When KNb3O8 (Cmcm) is measured, the band gap is 3.7 eV (powder). At the BEEF-vdW level, potassium triniobate (KNb3O8) (Cmcm, orthorhombic) shows a theoretical band gap of 2.67 eV. At the vdW-DF3-opt2 level, celestine (strontium sulfate) shows a theoretical least direct gap of 6.14 eV. In experiments on RbF (Fm-3m), the band gap is 10.3 eV (NaCl structure). According to LC-ωPBE, rock-salt rubidium fluoride (using the r²SCAN-relaxed structure) has a theoretical least direct gap of 13.42 eV. According to r2SCANh, hexagonal yttrium orthoaluminate (P6_3/mmc, hexagonal) has a theoretical band gap of 5.26 eV. As measured, SnO (P4/nmm) has a formation enthalpy of -68.4 kcal/mol (single crystal, 298 K). At the HSE06 hybrid DFT level, tetragonal stannous oxide shows a formation energy of -1.22 eV per atom. In the lab, Sr2Nb2O7 (Cmc21) shows a = 3.933, b = 26.726, c = 5.683 Å (diffraction, on the paper's own axes). According to DFT-LDA, layered perovskite strontium pyroniobate (Cmc2_1, orthorhombic) has a lattice constant a of 3.925 Å, a lattice constant b of 26.506 Å and a lattice constant c of 5.618 Å. Experiment gives InP (F-43m) a zone-centre LO phonon of 349 cm⁻¹ (seen by magnetophonon resonance in GaInAs-InP superlattice). At the DFT-LDA level, indium(III) phosphide (InP) shows a highest phonon at Γ with LO-TO splitting of 337 cm⁻¹ and a LO phonon at Γ of 337 cm⁻¹. Measurements on Na2Se (Fm-3m) find a formation enthalpy of -342 kJ/mol (298 K, thermochemical tables). According to r2SCAN-L, antifluorite Na2Se (Fm-3m) has a formation energy of -1.22 eV per atom. At the AM05 level, C15 NbCr2 (Fd-3m) shows an elastic constant C33 of 329 GPa, an elastic constant C44 of 73.5 GPa and an elastic constant C66 of 73.5 GPa. As measured, Bi12TiO20 (I23) has a band gap of 3.1 eV (optical absorption edge). According to vdW-DF-cx, sillenite Bi12TiO20 has a theoretical band gap of 2.27 eV. In experiments on AgF (Fm-3m), the formation enthalpy is -1.06 eV/atom (298 K). According to MS2, B1 silver monofluoride has a formation energy of -0.81 eV per atom. As measured, Pd2Si (P-62m) has a = 6.493 Å (Fe2P type). At the r2SCAN+D3 level, palladosilicide (palladium silicide) shows a lattice constant a of 6.446 Å and a lattice constant c of 3.468 Å.